DFT results

C2N2S [#64] | PBEsol0 | computed minimum direct band gap: 5.859 eV | 50th-percentile optical transition energy: 9.793 eV
lithium strontium silver phosphide LiSr2AgP2 [#187] | AM05 | computed minimum direct band gap: 0.781 eV
germanium carbide (GeC) [#156], at 4 GPa | DFT-HSE06 | computed minimum direct band gap: 4.360 eV
niobium molybdenum oxide Nb2MoO8 [#35], at 2.5 GPa | DFT-HSE06 | computed minimum direct band gap: 2.938 eV | hole effective mass (harmonic mean over directions): 2.126 m_e
stannite Cu2ZnSiTe4 | GLLB-SC | computed minimum direct band gap: 0.967 eV; vs experimental value: band gap 1.47 eV (stannite, 300 K, direct)
zinc tungstate (ZnWO4) [#13], at 10 GPa | DFT-r2SCAN | computed minimum direct band gap: 3.251 eV
strontium calcium oxide Sr5CaO6 [#12], -3% biaxial strain in the (010) plane, other dimensions held | DFT-HSE06 | computed minimum direct band gap: 4.825 eV | E(ε) − E(0): 24.16 meV atom⁻¹ | average in-plane normal stress (+ tensile, − compressive): -8.049 GPa
lapieite (CuNiSbS3), +0.5% biaxial strain in the (001) plane | DFT-HSE06 | computed minimum direct band gap: 1.439 eV
Cd2Al2S2Se3 [#164] | HSE06+D3(BJ) | computed minimum direct band gap: 1.642 eV | hole effective mass (harmonic mean over directions): 0.464 m_e
C14H4S12 [P21], -2.4% uniaxial strain along [100], other dimensions held | GW (G₀W₀@r2SCAN) | computed minimum direct band gap: 2.920 eV
lanthanum tantalum niobium oxide La2TaNbO8 [#5], +0.8% biaxial strain in the (100) plane | PBE0 | computed minimum direct band gap: 6.407 eV
K2SrPbSn2O7 [#143] | DFT-HSE06 | computed minimum direct band gap: 4.328 eV | 50th-percentile optical transition energy: 9.020 eV
Ag2Mo2O7 [P-1], +2% biaxial strain in the (100) plane, other dimensions held | GW (G₀W₀@r2SCAN) | computed minimum direct band gap: 3.871 eV; vs experimental value: unstrained Ag2Mo2O7 (P-1): smallest direct gap 2.71 eV (diffuse reflectance)
CaLuCuS3 [Cmcm] | DFT-PBEsol | computed minimum direct band gap: 1.401 eV
BaPtTeO6 [P312] | DFT-HSE06 | computed minimum direct band gap: 3.906 eV
Ga2Al3P5 [Cm] | WC | computed minimum direct band gap: 1.941 eV
zirconium silicate (ZrSiO4) [#141], +1% biaxial strain in the (110) plane | HLE17 | computed minimum direct band gap: 5.017 eV
carbon disulfide (CS2) [#136], at 4.5 GPa | HSE06+D3 | computed minimum direct band gap: 3.197 eV
Bi2AlS4I [C2/m] | BLYP | computed minimum direct band gap: 1.512 eV
C6H4BrNO [P21] | HSE06+D3 | computed minimum direct band gap: 2.560 eV
HgIn4P4S [R3m] | HSEsol | computed minimum direct band gap: 1.038 eV
Cs2SiCl5Br [#107] | DFT (LDA) | computed minimum direct band gap: 2.642 eV
C14H18Br2At2N2 [#2] | DFT-HSE06 | computed minimum direct band gap: 3.436 eV
bismuth aluminum chloride BiAlCl6 [#148] | DFT-PBEsol | computed minimum direct band gap: 3.387 eV